Crystal & Symmetry & System & Functional & Remark & Result & expt. \\
\hline
PZT 50/50 & R3m, No. 160 & - & DFT-PBE & - & theoretical lowest direct band-gap energy E_dir 2.826 eV & - \\
La2Co3Cu3 & Pmmm, No. 47 & - & DFT (LDA) & - & average volume per atom 14.5 Å3/atom & - \\
PbCaFeTaO6 & F-43m & at 9 GPa & LAK & - & DOS near E_F (about ±0.2 eV) 0.534 states/eV per atom; spin polarisation near the Fermi level -37.65 %; maximum atom-resolved spin moment 2.215 μ_B & - \\
SnPbSi & Cm, No. 8 & at the lattice parameters of SnGeSi & DFT-PBEsol & - & average nearest-neighbor distance 2.388 Å; avg. NN distance at the Pb site (4 neighbors) 2.645 Å & - \\
open-framework Si (Si24) & Cmcm & - & PET-OMAD-S (machine-learned potential) & - & average volume per atom 21.6 Å3/atom & Si (Fd-3m): volume 20.02 Å³/atom (298 K, diffraction) \\
half-Heusler titanium cobalt antimonide & - & uniaxial strain ε = +1.2% along [110] & LAK & - & average volume per atom 17.4 Å3/atom & - \\
MoReTe4 & P-6m2, No. 187 & P = 4 GPa & rev-vdW-DF2 & - & lattice parameter a 3.495 Å; c lattice constant 13.31 Å; mass per unit volume 9.351 g/cm3; average nearest-neighbor distance 2.710 Å; shortest Mo–neighbor distance in the first coordination shell 2.720 Å; d_max from Mo to its first coordination shell 2.720 Å & - \\
orthorhombic zinc silicon nitride & Pna21, No. 33 & biaxial ε_∥ = +0.5%, (001) plane & PBEsol+D3 & - & theoretical E_gap 3.56 eV & - \\
W3ZrN4 & P3m1, No. 156 & - & DFT-PBE & - & mass per unit volume 11.42 g/cm3; average nearest-neighbor distance 1.994 Å; lattice parameter a 3.067 Å; c lattice constant 12.48 Å; avg. NN distance at the Zr site (4 neighbors) 2.109 Å & - \\
Ba3CaCo2O6 & Cm, No. 8 & - & PBE+U & - & lattice parameter a 13.40 Å; b-axis lattice constant 4.165 Å; c lattice constant 7.420 Å; lattice angle β of the conventional cell 106.1 ° & - \\
InGaSSe & P-3m1, No. 164 & biaxial ε_∥ = +2.4%, (0001) plane & HSE06@PBE & - & theoretical E_gap 0.88 eV & - \\
gray antimony (Sb) & - & biaxial ε_∥ = -2%, (0001) plane & PBE+D3 & - & theoretical E_gap 0.00 eV & unstrained Sb (amorphous): band gap 0.1 eV \\
L12 PtAu3 & Pm-3m, No. 221 & uniaxial strain ε = -1% along [111] & MACE-MPA-0 (machine-learned potential) & - & average volume per atom 17.4 Å3/atom & - \\
MnFeF4 & Cmmm, No. 65 & - & RPBE & - & total magnetic moment per atom 0.17 μB per atom & - \\
B2 potassium iodide & - & - & PET-OMAD-S (machine-learned potential) & - & incompressibility 14 GPa & bulk modulus 24.2 GPa (8-coordinate, high-pressure phase) \\
Al4Te2SeS & P3m1, No. 156 & - & PBE+D3(BJ) & - & theoretical lowest direct band-gap energy E_dir 1.234 eV & - \\
MgZnO2 & P3m1 & -1% uniaxial strain along [1-100] & DFT-PBE & without LO-TO splitting & top zone-centre optical mode 518 cm⁻¹ & - \\
Cd6S5Se & P3m1, No. 156 & - & Stillinger-Weber (force field) & - & second-order elastic constant C44 36.97 GPa; isotropic Poisson ratio (VRH) 0.228; v_L (polycrystal) 4.746 km/s; polycrystalline transverse sound velocity 2.816 km/s; Debye characteristic temperature from elastic data 316.3 K & - \\
HfSnTe4 & I-4, No. 82 & biaxial ε_∥ = +2.4%, (001) plane & optB88-vdW & - & CBM effective mass 0.64 m_e & - \\
CdHgS2 & P3m1, No. 156 & - & DFT (LDA) & - & average volume per atom 24.0 Å3/atom & - \\
TaBiSb2O10 & Pm, No. 6 & - & DFT-PBE & - & avg. NN distance at the Sb site (2 neighbors) 1.948 Å & - \\
Ru2CoPtSi8 & R3m, No. 160 & - & vdW-DF-C09 & - & enthalpy of formation -0.35 eV atom⁻¹ & - \\
KLaZr2O6 & I-42m & +2.4% biaxial strain in the (001) plane, other dimensions held & DFT-r2SCAN & doubtful: two programs disagree under PBEsol & E_strain 16.55 meV per atom & - \\
HfTa3O8 & P4/mmm, No. 123 & - & DFT-PBE & - & average volume per atom 10.6 Å3/atom & - \\